Simulation summary

Formula; Symmetry; Case; measured; Method; Remark; Result
GaAuS3; C2/c, no. 15; -; -; DFT-PBE; -; mean Ga-site bond distance (CN = 6) 2.607 Å
NbWS4; Cm; -; -; optB86b-vdW; doubtful: it includes the strain energy of another functional's geometry; formation enthalpy -1.11 eV/atom
cubic perovskite STO; -; -1% biaxial strain in the (111) plane; unstrained SrTiO3 (cubic perovskite, Pm-3m): highest zone-centre phonon = 544 cm⁻¹ (single crystal, 300 K, infrared ellipsometry); DFT-PBEsol; without LO-TO splitting; top zone-centre optical mode 558 cm-1
FeCo9; Amm2, no. 38; -1% uniaxial strain along [010]; -; DFT-PBE; -; volume per atom 10.9 A^3/atom
MgZn4O5; I-4m2, no. 119; at 2.5 GPa; Zn0.8Mg0.2O (alloy, Fm-3m): smallest direct gap = 4.73 eV (film, abstract says band gap); DFT-PBEsol; -; calculated minimum direct band gap 1.024 eV
SnGeS3Se; P1, no. 1; +1.5% biaxial strain in the (001) plane; -; DFT (r2SCAN); -; volume per atom 27.9 A^3/atom
Ba2TiSnO6; Amm2, no. 38; +0.8% uniaxial strain along [001]; -; PBEsol+U; doubtful; hole effective mass (harmonic mean over directions) 1.093 mₑ
InGaAl2O6; R3, no. 146; -; -; DFT-PBE; -; conduction-band effective mass 0.29 mₑ
AlBN2; Cm, no. 8; +0.8% biaxial strain in the (100) plane; -; DFT-PBEsol; without LO-TO splitting; top zone-centre optical mode 1114 cm-1
Ga6AlSb7; Imm2, no. 44; -; -; DFT (r2SCAN); -; "lattice parameter along the a axis 4.347 Å; b 30.40 Å; unit cell dimension c 6.134 Å; density ρ 5.316 g/cm³; average nearest-neighbor distance ⟨dNN⟩ 2.657 Å; shortest Sb–X distance (X in the first shell) 2.654 Å"
HfZrTiN3; P3m1, no. 156; +2.4% uniaxial strain along [11-20], other dimensions held; -; PET-OMat-S (machine-learned potential); -; "strain energy 7.962 meV atom⁻¹; tension-positive uniaxial stress 9.293 GPa"
Mg3SbBi; P3m1, no. 156; +0.8% biaxial strain in the (0001) plane; -; DFT-PBE; -; "strain energy 1.037 meV atom⁻¹; average in-plane stress (σxx + σyy)/2 (tensile > 0) 0.703 GPa"
InAlO3; R3c, no. 161; +2% biaxial strain in the (0001) plane, other dimensions held; -; DFT-PBEsol; -; conduction-band effective mass 0.26 mₑ
α-lithium aluminum oxide; -; -; LiAlO2 (P41212): volume = 10.43 Å³/atom (345 K, diffraction); PBE+D3(BJ); -; volume per atom 8.0 A^3/atom
Rb2WCl6; Fm-3m, no. 225; -; a = 9.957 Å (293 K, diffraction); DFT-PBE; doubtful; lattice parameter along the a axis 10.19 Å
ScGaN2; Pmmn, no. 59; -; -; DFT-PBE; -; "density ρ 5.542 g/cm³; average nearest-neighbor distance ⟨dNN⟩ 2.154 Å; lattice parameter along the a axis 3.114 Å; b 4.490 Å; unit cell dimension c 6.116 Å; mean Ga-site bond distance (CN = 6) 2.179 Å"
Co6TiSiGe5; P6mm, no. 183; -; -; LDA (VWN); -; net spin moment 0.00 μB/atom
cubic GeTe; Fm-3m; +3% biaxial strain in the (001) plane, other dimensions held; -; DFT-PBEsol; -; average in-plane stress (σxx + σyy)/2 (tensile > 0) 4.218 GPa
Ag10Cu2Sn3Sb; Pm, no. 6; +1.6% uniaxial strain along [010]; -; DFT-PBE; -; D(E) averaged from about 0.4 eV below to about 0.4 eV above EF 0.268 states/eV per atom
molybdenum ditelluride; -; free-standing 2D crystal; -; DFT (LDA); -; EA 3.91 eV
B4N3P; R-3m; +4.5% shear strain between [1-100] and [11-20]; -; PBE+D3(BJ); -; "strain energy 12.75 meV atom⁻¹; shear component of the stress tensor 8.237 GPa"
beta-LiPb; Pm-3m; -; formation enthalpy = -61.2 kJ/mol (β-brass type, 298 K); PBE+D3; -; formation enthalpy -0.30 eV/atom
ZrHfO4; P-4m2, no. 115; on the lattice of ZrTiO4; -; GW (G0W0 from PBEsol); -; calculated minimum direct band gap 6.206 eV
PdAu2Al2Sb; P-4m2, no. 115; on the lattice of PdAu2In2Sb; -; DFT (LDA); -; D(E) averaged from about 0.2 eV below to about 0.2 eV above EF 0.366 states/eV per atom
lanthanum diantimonide; Cmce, no. 64; +2.4% biaxial strain in the (001) plane; -; LAK; doubtful; D(E) averaged from about 0.4 eV below to about 0.4 eV above EF 0.392 states/eV per atom
Hf3TiCN3; P4mm, no. 99; -; -; DFT (r2SCAN); -; D(E) averaged from about 0.2 eV below to about 0.2 eV above EF 0.309 states/eV per atom
cubic lead hafnate; -; -; PbHfO3 (Pbam): volume = 13.97 Å³/atom (diffraction); CHGNet 0.3.0 (machine-learned potential); -; volume per atom 14.3 A^3/atom
Pt5Al3; Pbam, no. 55; -1.2% biaxial strain in the (001) plane; -; DFT-PBEsol; -; "D(E) averaged from about 0.4 eV below to about 0.4 eV above EF 0.281 states/eV per atom; strain energy 3.698 meV atom⁻¹; average in-plane stress (σxx + σyy)/2 (tensile > 0) -3.443 GPa"
CrAlC; R-3m, no. 166; -; -; vdW-DF-cx; -; D(E) averaged from about 0.2 eV below to about 0.2 eV above EF 0.807 states/eV per atom
TaNbCo6; P-6m2; -; -; DFT (LDA); -; volume per atom 11.3 A^3/atom
hexagonal diamond silicon; P63/mmc, no. 194; -; Si (Fd-3m): volume = 20.02 Å³/atom (298 K, diffraction); optB86b-vdW; -; volume per atom 20.3 A^3/atom
Zr3HfO8; Pmm2, no. 25; +3% uniaxial strain along [001], other dimensions held; -; HSE06@PBE; -; calculated bandgap 6.26 eV